First-principles data

[GGA-PBEsol] Co1 Ni2 in P3̄m1: net magnetization = 0.98 μB/atom
[GGA-PBE] IrCo2Ni in Pmm2: net magnetization = 1.11 μB/atom
[GGA-PBE] S2 Se2 V1 W1 in P6̄m2: net magnetization = 0.14 μB/atom
[MS2] L12 Ni3Mn in Pm-3m: net magnetization = 1.35 μB/atom [observed: saturation moment per atom 1.02 μB (atomically ordered)]
[MS2] rock-salt CrN in Fm-3m (remark: not the ground state): net magnetization = 1.39 μB/atom
[GGA-PBE] Fe6PtCo in P4/mmm, -1.5% biaxial strain in the (110) plane: net magnetization = 2.30 μB/atom
[HSEsol] Li2 Mn1 O2 in Immm (remark: not the ground state; doubtful: the run may have ended in a false, metastable or unconverged electronic or spin state): net magnetization = 0.60 μB/atom
[rev-vdW-DF2] Bi2 Co1 Ni1 O6 in P4mm: net magnetization = 0.14 μB/atom
[GGA-PBE] Ag3 Co1 in P6̄m2, +2% equibiaxial strain in (0001), other strain components zero: net magnetization = 0.46 μB/atom
[vdW-DF-cx] Cu1 Fe6 Pt1 in P4/mmm: net magnetization = 1.90 μB/atom
[r²SCAN] L10 FeNi in P4/mmm: net magnetization = 1.76 μB/atom [observed: Fe0.5Ni0.5 (alloy, Fm-3m): saturation moment per atom 1.69 μB (experimental value quoted from Swartzendruber et al.)]
[GGA-PBEsol] Mn1 O6 Sr2 V1 in P4/mmm: net magnetization = 0.28 μB/atom
[r²SCAN] Al2 Mn1 Ni3 in P4/mmm, [100] axis strained uniaxially by -0.75%: net magnetization = 0.77 μB/atom
[GGA-PBEsol] Fe2S2Se, sheet (remark: not the ground state; doubtful): net magnetization = 0.30 μB/atom
[PBE+rVV10L] Re1 S8 Ti2 W1 in P6̄m2: net magnetization = 0.04 μB/atom
[vdW-DF-C09] HfV2O6 in C222, -2% biaxial strain in the (100) plane: net magnetization = 0.22 μB/atom